Simulation summary

compound, symmetry, case, functional, remark, result, experiment
TiCr2Mn, F-43m, "neutral Mn-on-Cr antisite (next to 4 Cr and 4 Mn), 32-atom cell, from the pure elements", vdW-DF2, doubtful: it includes the strain energy of another functional's geometry, energy of formation -0.16 eV, -
La6In2Al, "P31m, No. 157", "neutral Al antisite on the In site (Al_In), supercell of 27 atoms", AM05, -, electronic density of states near the Fermi level (within about 0.4 eV) 1.287 states/eV per atom, -
SnGe2SiSe7S, "P1, No. 1", -, WC, doubtful: it includes the strain energy of another functional's geometry, alloy formation enthalpy from the P2 parent compounds SnGe2SiSe8 and SnGe2SiS8 -2.567 meV/atom, -
SrMg6In6, "C2/m, No. 12", "neutral In interstitial (In_i), supercell of 26 atoms", r2SCAN+D3(BJ), -, electronic density of states near the Fermi level (within about 0.4 eV) 0.326 states/eV per atom, -
Li2PbF6, P-31m, -, PET-MAD-S 1.6 (machine-learned potential), -, lowest q = 0 optical phonon frequency ν_opt (minus sign if imaginary) 136.3 1/cm, -
CsRbK2Na4Se4, I4mm, -, PET-OMat-S (machine-learned potential), -, "G_VRH 9.48 GPa; VRH Young's modulus 24.33 GPa; highest zone-center phonon frequency of the computed cell 200.9 1/cm; alloy formation enthalpy from the P4mm parent compounds RbKNa2Se2 and CsKNa2Se2 0.962 meV/atom; ν (Hill average) 0.283; speed of sound (longitudinal, polycrystalline) 3.196 km/s", -
YRh2Bi2, "Pmmn, No. 59", "neutral Bi interstitial (Bi_i), supercell of 30 atoms", HSEsol, -, electronic density of states near the Fermi level (within about 0.4 eV) 0.407 states/eV per atom, -
SnPb7S2Se2Te4, "I4mm, No. 107", -, LDA, doubtful: it includes the strain energy of another functional's geometry, ΔEf -0.47 eV atom⁻¹, -
alpha-SnS, "Pnma, No. 62", -, rev-vdW-DF2, -, computed energy gap 0.79 eV, "band gap = 1.09 eV (orthorhombic, 300 K)"
KCaAs, "P4/nmm, No. 129", "neutral missing K atom (V_K), supercell of 24 atoms", PBEsol, -, total magnetic moment per cell 0.994 μB; maximum local spin moment 0.171 μB, -
RbNa2Bi, Pmmn, -, HSE06, -, V/N 38.7 A^3/atom, -
SrCu3O4, "Pm-3n, No. 223", "Ga replacing Cu (Ga_Cu), 1 out of 12", r2SCAN+SOC, -, energy of substitution -1.70 eV, -
BaPd4Ge4 (001), "I4/m, No. 87", slab thickness = 4.8 Å, WC, -, electronic density of states near the Fermi level (within about 0.2 eV) 0.211 states/eV per atom, -
La2Ir4ZnGe3, "P-4m2, No. 115", "Ga replacing Zn (Ga_Zn), 1 out of 4", PBEsol, -, energy of substitution -0.54 eV, -
W2Mo3S2Se8, -, "Al replacing Mo (Al_Mo) (site 3 of 3) in a sheet, 1 out of 6", SCAN+rVV10, -, CBM depth below vacuum 5.20 eV, -
TiTa4Mo5 (110), "P4/mmm, No. 123", slab thickness = 6.8 Å, HISS, -, electron work function 4.87 eV, -
Y4Ge2N, "I4/mmm, No. 139", "Sn replacing Ge (Sn_Ge), 1 out of 10", HSE06, doubtful: it includes the strain energy of another functional's geometry, energy of substitution 0.12 eV, -
Zr4AuIn3 (110), "P4/mmm, No. 123", slab thickness = 11.0 Å, r²SCAN, -, electronic density of states near the Fermi level (within about 0.2 eV) 0.882 states/eV per atom, -
Cu2ZrS3 (110), "C2/m, No. 12", slab thickness = 10.9 Å, HISS, -, ionisation energy 6.42 eV, -
Zr6NbRh5, "C2/m, No. 12", "Ti replacing Zr (Ti_Zr) (next to 2 Nb and 6 Rh), 1 out of 12", PBEsol, -, energy of substitution 0.08 eV, -
infinite-layer CaFeO2, "P4/mmm, No. 123", -, AM05, -, electronic density of states near the Fermi level (within about 0.4 eV) 0.639 states/eV per atom; spin polarization P close to the Fermi level -99.26 %; maximum local spin moment 3.466 μB, -
Nb8CuRh7, "I4/mmm, No. 139", middle dopant pair, r²SCAN, -, electronic density of states near the Fermi level (within about 0.4 eV) 0.823 states/eV per atom; E(pair) − E(isolated defects) -0.012 eV, -
ZrTaSi (001), "I4/mmm, No. 139", slab thickness = 21.9 Å, r2SCAN+SOC, -, electron work function 3.05 eV, -
Cu10Sn5Te13I2, "P1, No. 1", dopants on nearby sites, BEEF-vdW, "doubtful: the average over energy may be far from the value at the Fermi level itself, and can even change the other way", electronic density of states near the Fermi level (within about 0.4 eV) 0.331 states/eV per atom, -
Pt4CuAl3, "C2/m, No. 12", -, HSE06, -, electronic density of states near the Fermi level (within about 0.4 eV) 0.177 states/eV per atom, -
RbUO3, "Pm-3m, No. 221", "Cs replacing Rb (Cs_Rb), 1 out of 7", PBEsol, -, total magnetic moment per cell 7 μB; maximum local spin moment 0.854 μB, -
Nb2CrMn, "Fm-3m, No. 225", "neutral missing Mn atom (V_Mn), pure-element reservoirs, 32-atom supercell", SOGGA11, doubtful: it includes the strain energy of another functional's geometry, energy of formation 1.96 eV, -
Mg2Zn4S5Te, P3, "neutral Zn-on-Mg antisite (4-fold site), 36-atom cell", HSEsol, -, computed maximum gap around the Fermi energy 3.155 eV; computed highest occupied to lowest unoccupied eigenvalue gap 3.155 eV, -
CsBiSTe, "R3m, No. 160", "neutral missing Te atom (V_Te), pure-element reservoirs, 28-atom supercell", PET-MAD-S 1.6+D3(BJ) (machine-learned potential), -, energy of formation 2.20 eV, -
MAX-phase Ti2AlN, -, "Na replacing Al (Na_Al), 1 out of 8", HISS+SOC, -, electronic density of states near the Fermi level (within about 0.4 eV) 0.339 states/eV per atom, -
ZnV2O6, Amm2, "neutral O vacancy (2-fold site), 36-atom cell", PBEsol, "doubtful: the moment doesn't fit the electron count, so bands are partly filled on this k-mesh", computed maximum gap around the Fermi energy 0.959 eV; computed highest occupied to lowest unoccupied eigenvalue gap 0.000 eV, "undoped ZnV2O6 (C2/m): band gap = 2.09 eV (powder, diffuse reflectance)"
GaAl3P2As2, Amm2, "neutral As vacancy, 32-atom cell", r²SCAN, -, mean radial shift ⟨Δr⟩ of the defect's first neighbours (negative if inward) -0.171 angstrom; max. displacement of host atoms 0.522 angstrom, -